molybdomenite (PbSeO3) by rev-vdW-DF2 → volume 16 Å³ per atom [lab value: volume 15.93 Å³/atom (diffraction)]
Sr2CaMgF8 (No. 139) by PBE → hole mass (harmonic mean over directions) 2.321 m_e, highest zone-centre vibration of the computed cell 382.4 cm⁻¹